Calculated properties

Task: estimate the r²SCAN result for barium titanium niobium oxide (Ba4TiNb9O18) in P4/mmm.
Answer: bulk modulus K 194 GPa

Task: estimate the r2SCAN+U result for Cu2NiO6Te in Ibca.
Answer: bulk modulus K 167 GPa

Task: estimate the r²SCAN result for MnP-type iron arsenide.
Answer: bulk modulus K 95 GPa
In experiments on it, the bulk modulus is 113.5 GPa (orthorhombic MnP-type, powder, 300 K, x-ray diffraction in diamond anvil cell).

Task: estimate the r²SCAN result for Gd2NiRh intermetallic in Pmc2_1.
Answer: bulk modulus K 87 GPa

Q: What does r²SCAN give for HgInGaO4 in Imma?
A: The bulk modulus K is 152 GPa.

Task: estimate the r²SCAN result for Co13Cu2 intermetallic in P-1.
Answer: bulk modulus K 195 GPa

Task: estimate the r2SCAN+rVV10 result for tantalum nickel boride (TaNiB) in Cmcm.
Answer: bulk modulus K 279 GPa

Q: What does r2SCAN+U give for BaCo2O8P2 in P-3?
A: The bulk modulus K is 78 GPa.